{"formula": "Na-Mg-Sn compound Na2MgSn", "sg": "P63/mmc", "xc": "r2SCAN", "atomic volume [A^3/atom]": 27.6, "observed": "volume = 27.85 Å³/atom (293 K, diffraction)"}
{"formula": "BiCdO2I", "sg": "P21/m", "xc": "r2SCAN+D4", "remark": "without LO-TO splitting", "ω_max(Γ) [cm^-1]": 527}